Calculated properties

[r2SCAN] Li2MgGeTe4 (I-4): calculated band gap = 1.5 eV
[HSE06] Sr2Mg4BiSb3 (Amm2): ω_max(Γ) of the simulation cell = 308.0 cm⁻¹
[LDA] Y3LuAl4 (Im-3m): enthalpy of formation = -0.4 eV per atom
[AM05] Ti2PdIn (P4/mmm): calculated band gap = 0.0 eV
[HSE06+BSE] AlB4N5 (Imm2), biaxially strained by +2% in the (001) plane: BSE refractive index at 589 nm = 2.165
[HSE06] Sn2Ge2SSe3 (R3m), -0.75% uniaxial strain parallel to [11-20]: calculated min. direct gap = 0.469 eV, strain energy per atom = 0.233 meV/atom, σ (uniaxial, tension positive) = -0.394 GPa
[PET-OMAD-S (machine-learned potential)] In2Al4P3As3 (P3m1): atomic volume = 23 Å³ per atom
[r2SCAN] Ti3AuRh2 (P4/mmm): net spin moment = 0.3 μB/atom
[HSE06] Sc3TiZn4 (P4/mmm): calculated band gap = 0.0 eV
[r2SCAN] AgMg2AlTe4 (I-42m), at 1.5 GPa: frequency of the lowest Γ-point optical mode (negative values denote imaginary frequencies) = 36.62 cm⁻¹, mean clamped-ion dielectric constant = 6.073, zero-frequency electronic refractive index (directional average) = 2.464
[LDA (VWN)] CrSnO2 (P63/mmc) (remark: doubtful: the average over energy may be far from the value at the Fermi level itself, and can even change the other way): DOS within ~0.2 eV of EF = 0.149 states/eV per atom, spin polarization near the Fermi level = 30.86 %
[HSE06] PdCuP2 (P-3m1): atomic volume = 15 Å³ per atom
[r2SCAN] SrO3 (Aea2): atomic volume = 14 Å³ per atom
[HSE06] In2Al3As3P2 (R3m) (remark: doubtful): electron effective mass = 0.34 m0
[HISS] NiAs-type PtSn (P6_3/mmc), biaxially strained by +1.5% in the (0001) plane: calculated band gap = 0.0 eV [lab value: unstrained PtSn (B8_1, P63/mmc): band gap = 0 eV (a metal, no gap)]
[r2SCAN] Y6WO12 (R-3), biaxially strained by -1.5% in the (11-20) plane: a-axis lattice constant = 9.687 Å, cell parameter along the c axis = 9.185 Å, crystallographic density Dx = 5.984 g/cm³, average nearest-neighbor distance = 2.087 Å, minimum first-shell distance around O = 1.921 Å, distance from O to its farthest first-shell neighbor = 2.274 Å [lab value: unstrained Y6WO12 (Fm-3m): density = 6000 kg/m³; unstrained Y6WO12 (R-3): a = 9.751, c = 9.332 Å (diffraction)]
[HSE06] K2BaSnI6 (R3), +0.8% uniaxial strain parallel to [11-20]: strain averaged over the two transverse directions = -0.335 %
[LDA] TiZr2V (F-43m): DOS within ~0.2 eV of EF = 2.033 states/eV per atom, ⟨vF⟩ = 2.744 10⁵ m/s, spin polarization near the Fermi level = -7.24 %, maximum spin magnetic moment on a single atom = 1.164 μB
[r²SCAN+rVV10] RuCoAl2 (Cmmm): atomic volume = 12 Å³ per atom
[r²SCAN+SOC] In2Al2SbAs3 (P-4m2), +1.5% uniaxial strain parallel to [001]: calculated band gap = 0.5 eV
[r2SCAN] Ta2Mn3Si (R-3m): enthalpy of formation = -0.3 eV per atom
[LDA] Ga4AlN4Sb (Imm2): DOS within ~0.4 eV of EF = 0.132 states/eV per atom
[PBEsol] Ti3Pt2Si (P4/mmm), at the lattice parameters of Ti3Pt2Ga (remark: without LO-TO splitting): highest phonon wavenumber at q = 0 (without LO–TO splitting) = 336 cm⁻¹
[PET-OMat-S (machine-learned potential)] Zn2SnS4 (I-42m): enthalpy of formation = -0.6 eV per atom